First-principles data

| Crystal | Symmetry | measured | Functional | Bulk modulus [GPa] |
|---|---|---|---|---|
| Sr$_2$CaAl | P4mm, no. 99 | - | HSE | 19 |
| CsRbKP | F$\bar{4}$3m, no. 216 | - | GGA-PBEsol | 16 |
| Mg$_6$AlGe | P4/mmm, no. 123 | - | PET-OMat-S (machine-learned potential) | 41 |
| TaNi$_2$Ga | P4/mmm, no. 123 | - | GGA-PBEsol | 205 |
| MgHgO$_2$ | R$\bar{3}$m, no. 166 | - | GGA-PBEsol | 103 |
| LaHfAs$_2$ | R$\bar{3}$m, no. 166 | - | MACE-MPA-0 (machine-learned potential) | 90 |
| LaPt$_2$Al$_2$ | I4/mmm, no. 139 | - | MACE-MPA-0 (machine-learned potential) | 102 |
| La$_2$Sc$_4$InGa$_5$ | I4/mmm, no. 139 | - | GGA-PBEsol | 73 |
| SrNiCuGa | R3m, no. 160 | - | GGA-PBEsol | 66 |
| MgCd$_2$WN$_4$ | I$\bar{4}$2m, no. 121 | - | PET-MAD-S 1.6 (machine-learned potential) | 120 |
| WPt$_3$In$_2$ | P4/mmm, no. 123 | - | PET-OMat-S (machine-learned potential) | 166 |
| Ti$_3$AlCN MAX phase | P$\bar{3}$m1, no. 164 | Ti3AlCN (alloy, P63/mmc): bulk modulus = 189 GPa (300 K, resonant ultrasound spectroscopy) | GGA-PBEsol | 176 |